Simulation summary

At the LAK level, fluorite-type IrO2 shows a density of states within about 0.2 eV of the Fermi energy of 0.446 states/eV per atom and an average Fermi velocity of 4.670 10⁵ m/s.
At the r²SCAN+rVV10 level, Na3LiO2 (space group Pn-3m) shows a theoretical Eg of 3.1 eV.
At the LDA level, ZrSiC2 (space group P3m1) (-0.8% biaxial strain in the (0001) plane) shows a directional harmonic mean hole mass ⟨1/mh*⟩⁻¹ of 1.047 m_e.
According to MACE-MPA-0+D3(BJ) (machine-learned potential), thortveitite-type In2Ge2O7 (+1.2% uniaxial strain parallel to [001]) has a mean atomic volume of 13 A^3/atom. As measured, unstrained In2Ge2O7 (C2/m) has a volume of 12.73 Å³/atom (300 K, diffraction).
According to PET-OMat-S (machine-learned potential), ordered Hf0.5Ti0.5Si (space group Pmc21) has a mean atomic volume of 16 A^3/atom.
According to CHGNet 0.3.0 (machine-learned potential), CoNiSi4 (space group P4/mmm) (under 3 GPa pressure) has a mean atomic volume of 13 A^3/atom.
At the BKS (force field) level, high tridymite (SiO2) (under biaxial strain of -3% in the (11-20) plane, other dimensions fixed) shows a strain energy of 37.80 meV atom⁻¹ and an average in-plane stress (tensile positive) of -12.52 GPa.
At the r²SCAN level, NaSn2As2 (space group R-3m) (+1.5% (0001) biaxial strain) shows a mean atomic volume of 26 A^3/atom. In experiments on unstrained NaSn2As2 (R-3m), the volume is 25.55 Å³/atom (diffraction).
At the GGA-PBE level, Cu6InBi (space group Pmm2) shows a mean atomic volume of 16 A^3/atom.
At the GFN1-xTB (tight binding) level, Ag5FCl4 (space group I4/mmm) (+1% (100) biaxial strain) shows a mean atomic volume of 22 A^3/atom.
According to RPBE+U, GeSiO4 (space group Cmmm) (on the lattice of SnSiO4) has an electron effective mass m* of 0.18 m_e.
At the GGA-PBEsol level, a sheet of Sb2SeTe2 (+0.8% biaxial strain in its plane) shows a strain energy of 0.888 meV atom⁻¹ and a mean in-plane stress (σxx + σyy)/2 (negative in compression) of 0.636 N/m.
According to GGA-PBE, rock-salt TiN (space group Fm-3m) has a density of states within about 0.2 eV of the Fermi energy of 0.423 states/eV per atom and an average Fermi velocity of 7.044 10⁵ m/s.
At the GFN1-xTB (tight binding) level, PtNi3Si4 (space group Pm) (-1% (001) biaxial strain) (remark: doubtful: it relaxed to a cell whose proportions differ from the given one's by over 8%) shows a strain energy of 0.987 meV atom⁻¹ and an average in-plane stress (tensile positive) of -1.005 GPa.
According to PBE+U, Cs2V6O13 (space group C2/m) has a theoretical lowest unoccupied minus highest occupied band energy on the Brillouin-zone sampling grid (can exceed the band gap, 0 if smaller than 0.1 eV) of 1.53 eV.
At the GGA-PBEsol level, chalcopyrite NaPN2 (space group I-42d) shows a mean atomic volume of 11 A^3/atom. Experimentally, it has a volume of 10.78 Å³/atom (diffraction).
At the GGA-PBEsol level, In2AlP3 (space group P3m1) shows a ΔHf of -0.3 eV/atom.
According to GGA-PBEsol, Ca2ZrSnO6 (space group P4/mmm) (remark: doubtful) has a directional harmonic mean hole mass ⟨1/mh*⟩⁻¹ of 1.154 m_e.
According to PBEsol+D3(BJ), Be3HgS2Te2 (space group R3m) has a ΔHf of -0.4 eV/atom.
According to GGA-PBE, Mn3PdN (space group Pm-3m) (on the lattice of Mn3NiN) has a net spin moment of 0.0 μB per atom.
At the PET-OMat-S (machine-learned potential) level, Eu2HgAl (space group Fm-3m) shows a G_Hill of 20.24 GPa, a modulus of elasticity (Hill average) of 50.73 GPa, a C11 of 49.18 GPa, a C12 of 26.71 GPa, a C44 of 30.01 GPa and an isotropic Poisson ratio (VRH) of 0.253.
At the GGA-PBE level, Ag2PbGeSe4 (space group I-4) (+1% uniaxial strain along [110]) (remark: doubtful) shows an electron effective mass m* of 0.45 m_e.
According to PBE+U, Ba2Y2Ni4O11 (space group Cmmm) has a lattice parameter along the a axis of 7.869 angstrom, a lattice constant b of 15.31 angstrom and a lattice parameter c of 3.832 angstrom.
According to r²SCAN, Ta (space group Fm-3m) has a crystallographic density Dx of 16.10 g/cc, an average nearest-neighbor distance ⟨dNN⟩ of 2.978 angstrom, a lattice parameter along the a axis of 4.211 angstrom and a shortest Ta nearest-neighbor distance of 2.978 angstrom. In the lab, Ta (Im-3m) shows a density of 16600 kg/m³ (at STP).
At the LDA level, 1T-TaS2 (space group P-3m1) (-0.5% uniaxial strain parallel to [1-100]) shows a mean atomic volume of 18 A^3/atom. In experiments on unstrained TaS2 (Fmm2), the volume is 35.06 Å³/atom (diffraction).
According to GGA-PBE, GeBi2Te4 (space group I-4m2) has a mean atomic volume of 34 A^3/atom. Experimentally, GeBi2Te4 (R-3m) has a volume of 29.61 Å³/atom (diffraction).
According to HSE06+D3(BJ), Ba2SnTiO6 (space group Amm2) (+1% uniaxial strain parallel to [001]) has a theoretical Eg of 3.9 eV.
At the PBE+D3(BJ) level, beta-PbO ([001]–[100] shear strain: +6.75%) (remark: doubtful) shows a directional harmonic mean hole mass ⟨1/mh*⟩⁻¹ of 1.732 m_e.
According to GGA-PBEsol, RbZrBr3 (space group P63/mmc) (+1.5% shear strain between [1-100] and [11-20]) has an average nearest-neighbor distance ⟨dNN⟩ of 2.922 angstrom, a minimum distance from Br to its nearest neighbors of 2.761 angstrom and a distance from bromine to the furthest atom in its first coordination sphere of 2.769 angstrom.
At the LDA level, AgInSn2 (space group P-6m2) (uniaxial strain ∥ [11-20]: -3%, transverse dimensions constant) shows a uniaxial stress (tension positive) of -2.326 GPa.
According to GGA-PBEsol, Sn2CGe (space group P-4m2) has a lowest zone-center optical phonon frequency (negative if imaginary) of 68.15 1/cm.
At the PET-OMat-S (machine-learned potential) level, 3R-CuInO2 (-3% (0001) biaxial strain) shows a strain energy of 14.55 meV atom⁻¹ and an average in-plane stress (tensile positive) of -5.612 GPa.